Calculated properties

NbTe (Pmmn, No. 59) by r2SCAN+rVV10 => density 7.91 g/cm³, energy above competing phases 457 meV/atom, cohesive energy 4.69 eV/atom, states at Fermi level 0.06 per eV per atom
Tl$_2$SeBr$_4$Cl$_2$ (I4/mmm, No. 139) by r2SCAN+rVV10 => electron effective mass 0.41 m_e
SrMg2As2 (P-3m1) by DFT-HSE06 => computed band gap 1.95 eV
Tc$_3$Fe$_2$RuGe$_2$ (P-4m2, No. 115) by DFT-r2SCAN => computed band gap 0.00 eV
KNa$_2$BN$_2$ (I4/mmm, No. 139) by perturbation theory (r2SCAN) => electronic permittivity, as AMSET was given it 3.0
Cd$_4$Te$_6$O$_{13}$Cl$_6$ (P-1, No. 2) by r2SCAN+D4 => volume 17.6 Å³/atom [measured: volume = 17.57 Å³/atom (293 K, diffraction)]
LiCu$_2$Zn$_3$ (P-3m1, No. 164) by DFT-PBEsol => mean linear thermal expansion at 300 K in the full quasi-harmonic approximation by PBEsol 23.4 10⁻⁶/K, share of the other modes' expansion at 300 K that stiffening modes cancel, by PBEsol 0.0 %
Ba3ThB24 (Im-3m) by r2SCAN, for the best-conducting or the mean polarisation => photon energy at which transitions between bands give an ε2 of 1 for the best-conducting or the mean polarisation 0.71 eV, energy of the lowest plasmon for the best-conducting or the mean polarisation 1.33 eV
ordered Ga$_{0.75}$Al$_{0.25}$ (Pm-3m, No. 221) by DFT-r2SCAN => formation energy 0.13 eV/atom
BaNi$_2$Ge$_2$ (I4/mmm, No. 139) by DFT-r2SCAN => density 6.54 g/cm³, energy above competing phases 32 meV/atom, cohesive energy 4.31 eV/atom, states at Fermi level 0.52 per eV per atom
PbAlO(BO$_3$) (Pnma, No. 62) by DFT-r2SCAN => formation energy -2.53 eV/atom
MgCuGe (P4/nmm, No. 129) by r2SCAN+rVV10 => density 5.50 g/cm³, energy above competing phases 2 meV/atom, cohesive energy 3.53 eV/atom, states at Fermi level 0.27 per eV per atom